Calculations on orthorhombic ordered Ca$_{3}$AsCl$_{1.5}$Br$_{1.5}$ in Pmmm (-3% biaxial strain in the (001) plane) with PBEsol yield a calculated E$_{g}$^dir of 1.393 eV. Calculations on BaSrTi2O6 in Pm with rVV10 yield a conduction-band effective mass of 0.65 m0. With PET-OMat-S (machine-learned potential), we obtain for cubic ordered Ta$_{3}$Ga$_{0.5}$Al$_{0.5}$ in Pm$\bar{3}$ an average volume per atom of 17.6 Å³ per atom. Calculations on ZrTi3O8 in P2 (at 5 GPa) with HSEsol yield a calculated bandgap of 4.46 eV. With PET-MAD-S 1.6 (machine-learned potential), we obtain for Ag3Cu3Sn2 in Pm a compression modulus of 95 GPa. Calculations on rhombohedral Li$_{2}$SnWO$_{6}$ in R3 with PBEsol0 yield a calculated bandgap of 4.63 eV. Calculations on cubic Ru$_{2}$CoSn in Fm$\bar{3}$m with PBEsol yield a magnetic moment of 0.70 Bohr magnetons per atom. With PBE+D3(BJ), we obtain for rhombohedral ordered InTe$_{0.125}$S$_{0.125}$Se$_{0.75}$ in R3m an average volume per atom of 29.7 Å³ per atom. Calculations on monoclinic ordered Hf$_{0.5}$Zr$_{0.5}$S$_{2}$ in P2/m with PBE+D3(BJ) yield a length of lattice vector a of 5.743 Å, a cell length b of 3.622 Å, a unit-cell edge length c of 6.269 Å, a mass density of 5.068 g/cm^3, a mean distance to the closest neighbouring atom of 2.543 Å and a cell angle beta (conventional cell) of 90.02 degrees. Calculations on monoclinic Nb$_{6}$C$_{5}$ with LDA (VWN) yield a mean density of states in a window of roughly ±0.4 eV centred on E$_{F}$ of 0.341 states/eV per atom. Experiment gives CoFe (Pm-3m) a bulk modulus of 188 GPa (300 K). With PBEsol, we obtain for cubic CoFe in Pm$\bar{3}$m a compression modulus of 217 GPa. With revPBE, we obtain for cubic ordered Na$_{2}$Se$_{0.25}$S$_{0.75}$ in Pm$\bar{3}$m a conduction-band effective mass of 0.29 m0. With LDA, we obtain for trigonal NaAu$_{2}$Ni$_{2}$P$_{4}$ in P$\bar{3}$m1 a mass density of 7.259 g/cm^3, a mean distance to the closest neighbouring atom of 2.307 Å, a length of lattice vector a of 3.945 Å, a unit-cell edge length c of 11.17 Å and an average nearest-neighbor distance at the 4-coordinate Ni site of 2.266 Å. With PBEsol, we obtain for cubic KSc$_{3}$VP$_{4}$ in P$\bar{4}$3m (+2.4% biaxial strain in the (001) plane) an average volume per atom of 26.9 Å³ per atom. With CHGNet 0.3.0 (machine-learned potential), we obtain for SiSn in P63mc (+1% biaxial strain in the (0001) plane, other dimensions held) (remark: without LO-TO splitting) an ω$_{max}$(Γ) of 303 1/cm. With PBEsol, we obtain for rhombohedral Cu$_{2}$F$_{3}$ in R$\bar{3}$c an E$_{f}$ of -1.23 eV per atom. Calculations on L12 TiPt3 in Pm-3m with r²SCAN+rVV10 (remark: doubtful) yield a mean density of states in a window of roughly ±0.2 eV centred on E$_{F}$ of 0.346 states/eV per atom. With PBEsol, we obtain for vacancy-ordered double perovskite K2TiCl6 in Fm-3m (-1.6% uniaxial strain along [110]) (remark: doubtful) a conduction-band effective mass of 2.03 m0. When CsSnI3 (Pnma) is measured, the volume is 43.59 Å³/atom (300 K, diffraction). Calculations on cubic perovskite CsSnI$_{3}$ with r2SCAN yield an average volume per atom of 48.7 Å³ per atom. Calculations on monoclinic Al$_{3}$As$_{2}$PO$_{12}$ in C2 (-1.6% uniaxial strain along [001]) with CHGNet 0.3.0 (machine-learned potential) yield an average volume per atom of 14.6 Å³ per atom. With SCAN, we obtain for cubic MoOS in F$\bar{4}$3m (+5.4% shear strain between [001] and [110]) a magnetic moment of 0.67 Bohr magnetons per atom. With PET-OMat-S (machine-learned potential), we obtain for orthorhombic ordered Sn$_{0.5}$Si$_{0.5}$O$_{2}$ in Cmmm (on the lattice of TiSiO4) (remark: without LO-TO splitting) an ω$_{max}$(Γ) of 899 1/cm. Calculations on orthorhombic MgSn$_{5}$Se$_{6}$ in Cmm2 with PET-MAD-S 1.6 (machine-learned potential) yield an E$_{f}$ of -0.41 eV per atom. Calculations on CuAlSiO4 in I212121 (at 3 GPa) with PBEsol (remark: doubtful) yield a directionally averaged hole effective mass (harmonic mean) of 5.419 m0.